DFT results

Task: estimate the DFT-r2SCAN result for the (010) surface plane of Zr3SnO8 (zirconium tin oxide) (P2, monoclinic).
Answer: surface energy 1.39 J/m2

Q: What does DFT-r2SCAN give for ordered Sr0.5Ca0.5Al2 (F-43m, cubic)?
A: The volume is 22.4 Å³/atom.

Q: What does DFT-r2SCAN give for the Ba-Pd-Ga compound BaPd2Ga (Pmmn, orthorhombic)?
A: The logarithmic mean energy of the phonons that couple in r2SCAN is 10.4 meV and the product of λ and the phonons' mean square energy in r2SCAN is 43 meV².

Q: What does DFT-r2SCAN give for BaLaGaO4 (barium lanthanum gallium oxide) (P212121, orthorhombic)?
A: The lattice thermal conductivity along a at 300 K by the Boltzmann equation in r2SCAN is 2.07 W/(m K), the lattice thermal conductivity along b at 300 K by the Boltzmann equation in r2SCAN is 1.98 W/(m K), the lattice thermal conductivity along c at 300 K by the Boltzmann equation in r2SCAN is 2.07 W/(m K), the free path beyond which half of the heat is carried at 300 K by the Boltzmann equation in r2SCAN is 24.4 nm, the mean lattice thermal conductivity with one isotope of each element at 300 K by the Boltzmann equation in r2SCAN is 2.05 W/(m K) and the share of the heat-carrying phonons' scattering that is by four-phonon collisions at 300 K by the Boltzmann equation in r2SCAN is 7.4 %.

Task: estimate the r²SCAN+rVV10 result for the (201) surface of Y4InTe3 (Cmmm).
Answer: surface energy 0.67 J/m2

Task: estimate the HSE06 with spin-orbit coupling where it matters, over all directions result for CdAg2GeSe4 (Pc, monoclinic) (carriers: electrons).
Answer: electron effective mass 0.12 m_e

Q: What does Boltzmann equation in r²SCAN+rVV10 give for stibioclaudetite (SbAsO3) (P21/c, monoclinic)?
A: The share of the lattice thermal conductivity that is tunnelling between modes at 300 K by the Boltzmann equation in r2SCAN is 7.51 %, the ratio of the lattice thermal conductivity in r2SCAN with dispersion forces at 300 K in the best direction to that in the worst is 2.58, the lattice thermal conductivity in its worst direction at 300 K by the Boltzmann equation in r2SCAN is 1.39 W/(m K), the mean width of the phonons, as a share of their frequency, in r2SCAN with dispersion forces at 300 K is 2.2 % and the mean lattice thermal conductivity at 300 K by the Boltzmann equation in r2SCAN is 2.33 W/(m K).

Q: What does DFT-r2SCAN give for the Hf-Zn compound Hf2Zn3 (I4/mmm, tetragonal)?
A: The ratio of the second-greatest to the greatest of the three principal plasma energies is 1, the share of sunlight that a flat surface absorbs is 40 %, the transmittance of daylight through a film 10 nm thick is 31 %, the plasmonic quality −ε1/ε2 at 633 nm is 0.29, the reflectance at 633 nm is 57 % and the contrast of the reflectance between polarisations at 633 nm is 7 points.

Q: What does time-dependent r²SCAN give for Y4MnSe7 (yttrium manganese selenide) (Cm, monoclinic)?
A: The main peak of electron energy loss by TDDFT is 17.7 eV.

Task: estimate the DFT-r2SCAN result for Y3Co2Ge3 (Cmcm).
Answer: formation energy -0.73 eV/atom

Task: estimate the DFT-r2SCAN result for La2AlTe (lanthanum aluminum telluride) (C2/m, monoclinic) (temperature: 300).
Answer: share of the heat-carrying phonons' scattering that is by four-phonon collisions at 300 K by the Boltzmann equation in r2SCAN 6.2 % and free path beyond which half of the heat is carried at 300 K by the Boltzmann equation in r2SCAN 30.6 nm

Q: What does Boltzmann equation in r²SCAN, with Cd's mass set to 24.3 give for Cd3MnTe4 (cadmium manganese telluride) (I-42m, tetragonal) (temperature: 300, mass of: Cd, mass: 24.3) (remark: without scattering by spins)?
A: The lattice thermal conductivity along b at 300 K by the Boltzmann equation in r2SCAN, with one element's mass changed is 8.66 W/(m K) and the lattice thermal conductivity along c at 300 K by the Boltzmann equation in r2SCAN, with one element's mass changed is 8.44 W/(m K).

Q: What does DFT-r2SCAN give for MgZnSnO4 (magnesium zinc tin oxide) (P4122, tetragonal)?
A: The electronic permittivity by r2SCAN is 3.67.

Q: What does r²SCAN+rVV10 give for Sn(SCN)2 (tin(II) thiocyanate) (P-1, triclinic)?
A: The calculated band gap is 2.62 eV.
Experimentally, Sn(SCN)2 (P-1) has an optical gap of 3.37 eV (powder, diffuse reflectance).

Q: What does DFT-r2SCAN give for the (311) surface of ScRu2Al (Fm-3m)?
A: The work function is 3.56 eV.

Q: What does r²SCAN+U give for CeCrB2O6 (R-3, rhombohedral)?
A: The volume is 10.9 Å³/atom.

Task: estimate the strained cells' levels (r²SCAN, without spin-orbit coupling) result for B2AsP (I-42d, tetragonal).
Answer: holes' deformation potential 4.1 eV

Task: estimate the DD-r²SCANH with spin-orbit coupling result for CdCN2 (cadmium cyanamide) (R-3m, rhombohedral).
Answer: excess of the least direct gap over the band gap by DD-r2SCANH 0.00 eV

Q: What does G0W0@r²SCAN give for chalcopyrite zinc silicon arsenide (I-42d, tetragonal) (start: r²SCAN)?
A: The least direct gap by G0W0 from r2SCAN is 1.91 eV and the excess of the least direct gap over the band gap by G0W0 from r2SCAN is 0.00 eV.
When it is measured, the smallest direct gap is 2.13 eV (300 K, A transition, electroreflectance).

Task: estimate the DFT-r2SCAN result for Fe6Ga2B (Fm-3m).
Answer: bulk modulus 152 GPa

Q: What does DFT-r2SCAN give for CaMoN3 (calcium molybdenum nitride) (C2/m, monoclinic)?
A: The shear modulus is 53 GPa and the Young's modulus is 137 GPa.

Task: estimate the ensemble Monte Carlo (on r²SCAN's valleys corrected by HSE06, with an input set by hand) result for Ba2ZnAs2 (barium zinc arsenide) (Ibam, orthorhombic) (bands: hse06, direction: fastest, kelvin: 300, field: 100, length: 50, screening: 0.025) (remark: with an input chosen by hand).
Answer: maximum drift velocity of electrons 0.40 10⁷ cm/s, field at which electrons reach 90% of their maximum velocity 47 kV/cm, fall of the electrons' velocity between the field of its maximum and twice that field 16 %, drift velocity of electrons at 100 kV/cm 0.38 10⁷ cm/s, mean energy of electrons at 100 kV/cm 0.274 eV and mean velocity of electrons over their first 50 nm at 100 kV/cm 0.53 10⁷ cm/s

Q: What does DFT-r2SCAN give for the Pd-Be compound PdBe2 (Fddd, orthorhombic)?
A: The calculated band gap is 0.00 eV.

Q: What does DFT-r2SCAN give for ZnCuAgGeTe4(100) (I-4, tetragonal)?
A: The surface energy is 0.52 J/m2.

Q: What does r²SCAN+U, quasi-harmonic to first order give for Fe9O10 (P-1)?
A: The mean linear thermal expansion at 300 K by r2SCAN+U is 9.7 10⁻⁶/K, the mean linear thermal expansion from 300 to 1000 K by r2SCAN+U is 11.1 10⁻⁶/K, the mean Grüneisen parameter at 300 K by r2SCAN+U is 1.42 and the thermal pressure coefficient at 300 K by r2SCAN+U is 4.64 MPa/K.

Q: What does r²SCAN, from the optical spectrum give for the Ca-Ni-Cu compound Ca2Ni2Cu (Immm, orthorhombic)?
A: The plasma energy of the free electrons is 3.87 eV.

Q: What does r²SCAN+rVV10 give for the (100) surface plane of Ti2Sn3O10 (titanium tin oxide) (Cmm2, orthorhombic)?
A: The surface energy is 1.27 J/m2.

Task: estimate the linear response in r²SCAN result for Sc2ZnS (scandium zinc sulfide) (Cmcm, orthorhombic).
Answer: electron-phonon coupling λ 0.48

Q: What does DFT-r2SCAN give for Al2GeS (I-42d)?
A: The electron-phonon coupling λ with 0.05 electrons per atom in r2SCAN is 0.29, the logarithmic mean energy of the phonons that couple with 0.05 electrons per atom in r2SCAN is 19.4 meV, the superconducting temperature by anisotropic theory with 0.05 electrons per atom in r2SCAN is 0.0 K and the superconducting temperature with 0.05 electrons per atom in r2SCAN is 0.0 K.

Task: estimate the DFT-r2SCAN result for SrRh12B6 (strontium rhodium boride) (R-3m, rhombohedral).
Answer: calculated band gap 0.00 eV

Q: What does DFT-HSE06 give for alpha-KNO3 (Pnma)?
A: The calculated least direct gap is 5.12 eV, the density is 2.04 g/cm³ and the energy above competing phases is -135 meV/atom.
When KNO3 (Pnma) is measured, the density is 2.1 g/cm³ (specific gravity).

Task: estimate the Boltzmann equation in r²SCAN result for Ca2Ge3O8 (C2/m, monoclinic).
Answer: share of the lattice thermal conductivity that is tunnelling between modes at 300 K by the Boltzmann equation in r2SCAN 6.37 %, ratio of the best direction's lattice thermal conductivity to the worst's at 300 K by the Boltzmann equation in r2SCAN 1.67, lattice thermal conductivity in its worst direction at 300 K by the Boltzmann equation in r2SCAN 6.07 W/(m K), mean width of the phonons, as a share of their frequency, in r2SCAN at 300 K 2.5 % and mean lattice thermal conductivity in r2SCAN at 300 K 7.63 W/(m K)